DFT (r2SCAN) gives FeSi₂Zr₂ (C2/m) a calculated bandgap energy of 0.00 eV.
PBE0 gives Ga2Al3N5 (C2/m) a calculated bandgap energy of 4.67 eV. Experiment gives Ga2Al3N5 (alloy, P63mc) a band gap of 5.0 eV (film, 10 K, band-edge photoluminescence peak).
HSE12s gives BrClHg₄P₂ (I-4) a calculated bandgap energy of 1.64 eV.
DFT (PBEsol) gives C₂Ge₅SiSn₂ (Cm) (+2% (001) biaxial strain, out-of-plane dimension fixed) a calculated bandgap energy of 0.00 eV.
rVV10 predicts that C₆H₄INO₂ (P-1) (at 1.5 GPa) has a calculated bandgap energy of 2.11 eV.
MS-PBEl gives Ni₃Ti (Pmmn) a calculated bandgap energy of 0.00 eV.
DFT (r2SCAN) predicts that MgTi3Cu4 (R-3m) has a calculated bandgap energy of 0.00 eV.
hybrid DFT (HSE06) gives GeSnSTe (R3m) (+5.4% shear strain between [11-20] and [0001]) a calculated bandgap energy of 0.51 eV.
hybrid DFT (HSE06) predicts that In3Y4BN8 (P3m1) (at 10 GPa) has a calculated bandgap energy of 1.33 eV.
DD-PBE0 gives BaGe₃O₄ (P-62c) a calculated bandgap energy of 3.37 eV.
MS0 gives CGe₂Si (R-3m) (at 0.5 GPa) a calculated bandgap energy of 0.00 eV.
hybrid DFT (HSE06) predicts that Si₂W₃ (P4/mbm) (under biaxial strain of -2% in the (001) plane) has a calculated bandgap energy of 0.00 eV.
DFT (r2SCAN) predicts that Ba2In7Sn (P-4m2) (-1% uniaxial strain along [110]) has a calculated bandgap energy of 0.00 eV.
PBEsol+DMFT predicts that MnNi7 (Cmmm) has a calculated bandgap energy of 0.00 eV.
GAM gives O₄SiTi (P2₁) (cell parameters taken from SiGeO₄) a calculated bandgap energy of 3.66 eV.
vdW-DF-C09 predicts that BaIrO₄Sr (I4mm) has a calculated bandgap energy of 0.00 eV.
r²SCAN+rVV10 gives AlFe₂GaIr₄ (P4/mmm) a calculated bandgap energy of 0.00 eV.
LC-ωPBE predicts that Al₃Ga₅Se₇Te (P3m1) (under biaxial strain of -2.25% in the (0001) plane) has a calculated bandgap energy of 5.07 eV.
hybrid DFT (HSE06) gives Co₂MnPd (P3m1) a calculated bandgap energy of 0.00 eV.
GW (G0W0 from r²SCAN) predicts that Al₂O₄Zn (P-42m) (cell parameters taken from CdAl₂O₄) has a calculated bandgap energy of 4.87 eV.
DFT (PBEsol) predicts that Ag₂Se₃Sn (Cmc2₁) (under biaxial strain of -3% in the (001) plane) has a calculated bandgap energy of 0.00 eV. When unstrained Ag2Se3Sn (phase not stated) is measured, the band gap is 0.81 eV (293 K, photoelectric gap, photoconductivity).
hybrid DFT (HSE06) predicts that Be8HfTi3 (Fmmm) has a calculated bandgap energy of 0.00 eV.
HSE12s predicts that L12 Pt3Sn (Pm-3m) (-2% uniaxial strain along [111]) has a calculated bandgap energy of 0.00 eV.
WC gives BaO (Pm-3m) (cell parameters taken from SrO) a calculated bandgap energy of 1.54 eV. In the lab, unstrained BaO (Fm-3m) shows a band gap of 3.9 eV.
DFT (PBEsol) gives O₆Sn₂Ti (P-31m) (P-31m site ordering, fraction of unlike pairs = 33%) a calculated bandgap energy of 1.79 eV.
r²SCAN0 gives Rb3AlF6 (I4/mmm) a calculated bandgap energy of 8.78 eV.
DFT (PBEsol) gives AlAsGa₂In₂P₄ (Cm) (+2.4% strain along [100], no Poisson relaxation) a calculated bandgap energy of 0.83 eV.
DFT (r2SCAN) predicts that CuF₆Rh (P-31c) has a calculated bandgap energy of 0.22 eV.
HSE06+D3(BJ) predicts that C₆H₄BCl₃N₂Te (C2/m) (cell parameters taken from C₆H₄BCl₃N₂Se) has a calculated bandgap energy of 1.90 eV.
rVV10 predicts that S₄Te₄Ti₃V (P3m1) (cell parameters taken from VSn₃S₄Te₄) has a calculated bandgap energy of 0.00 eV.
HLE16 gives Al₃GaGe₄Se₄ (Pm) a calculated bandgap energy of 1.06 eV.
mBEEF predicts that AgAu₂Sc₃ (P4/mmm) has a calculated bandgap energy of 0.00 eV.